Simulation summary

Task: estimate the r2SCAN result for neutral antisite Ru on the Pt sublattice (5-fold site) in Pt₃RuCa₂Si₄ [P4̄m2, no. 115] (30-atom supercell).
Answer: electronic density of states near the Fermi level (within about 0.4 eV) 0.397 states/eV per atom

Q: What does PBEsol give for the MnBa₂B₂O₆(010) surface [C2/m, no. 12] (8.0 Å thin film) (remark: not the ground state)?
A: The magnetization M is 0.5 μB per atom.

Task: estimate the HSE06 result for a neutral vacant S site (site 1 of 3) in GaInS₃ [P6₁, no. 169] (30-atom supercell).
Answer: calculated widest band gap in the vicinity of the Fermi level 2.729 eV and calculated energy gap between occupied and unoccupied states 2.729 eV
In experiments on undoped GaInS3 (P61), the band gap is 2.73 eV (imaging spectroscopic ellipsometry).

Q: What does r²SCAN+rVV10 give for ordered GeS₀.₁₂₅Se₀.₈₇₅ [Pm, no. 6]?
A: The calculated widest band gap in the vicinity of the Fermi level is 1.074 eV and the calculated energy gap between occupied and unoccupied states is 1.074 eV.

Task: estimate the LDA result for V3Co7 [C2/m].
Answer: calculated energy gap 0.0 eV

Q: What does PET-OMat-S (machine-learned potential) give for the WNb₁₁(001) surface [Immm, no. 71] (9.8 Å thin film)?
A: The E_surf is 2.2 J/m2.

Q: What does HSE06@PBE give for ordered ZnS₀.₅Se₀.₂₅Te₀.₂₅ [P3m1, no. 156]?
A: The calculated widest band gap in the vicinity of the Fermi level is 1.106 eV and the calculated energy gap between occupied and unoccupied states is 1.106 eV.

Task: estimate the HSE06 result for the neutral He interstitial in FeTl₂LiF₆ [Fm3̄m, no. 225] (30-atom supercell).
Answer: calculated widest band gap in the vicinity of the Fermi level 3.625 eV, calculated energy gap between occupied and unoccupied states 3.625 eV, net spin magnetisation per cell 15 Bohr magnetons and largest local magnetic moment (spin contribution) 4.263 Bohr magnetons

Q: What does HSE06 give for La₂O₃ [R3̄c, no. 167]?
A: The enthalpy of formation is -3.5 eV atom⁻¹.
In the lab, La2O3 (A-type (hexagonal), P-3m1) shows a formation enthalpy of -1793 kJ/mol (298.15 K, combustion calorimetry).

Task: estimate the r2SCAN result for the NiMnSe₂(101̄0) surface [P3̄m1, no. 164] (12.6 Å thin film).
Answer: E_vac − EF 5.3 eV

Q: What does HSE06 give for the AlGa₂Ni₄Y(112̄0) surface [R3̄m, no. 166] (4.0 Å thin film)?
A: The E_vac − EF is 4.2 eV.

Q: What does r²SCAN+rVV10 give for a neutral vacant P site (site 3 of 4) in ordered Ta₀.₇₅Nb₀.₂₅P [Pmm2, no. 25] (32-atom simulation cell, with respect to the elemental phases) (remark: doubtful: it includes the strain energy of another functional's geometry)?
A: The formation energy is 4.7 eV.